r2SCAN+D3(BJ) predicts that SnSTe (P3m1, trigonal) (ε = +3% along [0001], all other strain components zero) has a density of states within about 0.4 eV of the Fermi energy of 0.268 states/eV per atom, a strain energy E_s of 1.799 meV atom⁻¹ and an applied uniaxial stress (σ > 0 for tension) of 0.679 GPa.

DFT-PBE gives half-Heusler CdCuSb (lattice parameters set to MgCuSb values) a mean distance to the closest neighbouring atom of 2.707 angstrom and a mean distance between the cadmium site and the 4 closest atoms of 2.707 angstrom.

TPSS predicts that Mn5O8 (C2/m, monoclinic) has a largest local spin magnetic moment μ_spin of 3.974 μB. In the lab, it shows an ordered moment of 2.4 μB (for Mn, 9 K, neutron powder diffraction).

DFT-r2SCAN predicts that InGaAl2O6 (R3, rhombohedral) (biaxial ε_∥ = -3.6%, (10-10) plane) has an average electron effective mass of 0.34 m0.

PBE+U gives K2CrF5 (C2/m) a calculated band gap on the k-point mesh, which may exceed the true gap (0 if below 0.1 eV) of 4.07 eV.

PBE0 gives In2Ga2AsSb3 (Cm) (+1.5% biaxial strain in the (001) plane) a calculated minimum direct band gap of 0.761 eV.

DFT-r2SCAN gives Ba3ZrTi2O9 (P4mm, tetragonal) (at 15 GPa) an average electron effective mass of 0.66 m0.

DFT-PBEsol gives hcp titanium (biaxial ε_∥ = +1.6%, (0001) plane) a density of states within about 0.2 eV of the Fermi energy of 1.072 states/eV per atom, a strain energy E_s of 4.406 meV atom⁻¹ and a direction-averaged in-plane stress σ_ip (positive for tension) of 3.201 GPa.

DFT (LDA) gives Sc6BiSb (P-6m2) (remark: doubtful: it includes the strain energy of another functional's geometry) a heat of formation of -0.47 eV per atom.

DFT-PBEsol predicts that Hf3Si3N8 (R3, rhombohedral) has an average electron effective mass of 1.05 m0.

PBE+D3(BJ) gives MoCrO5S (Pm, monoclinic) (biaxial ε_∥ = -1%, (001) plane) a maximum first-shell S–neighbour separation r_max of 1.998 angstrom and a strain perpendicular to the (001) plane of 0.772 %.

MACE-MPA-0 (machine-learned potential) gives CoCuAl (P3m1, trigonal) a C44 of 58.21 GPa.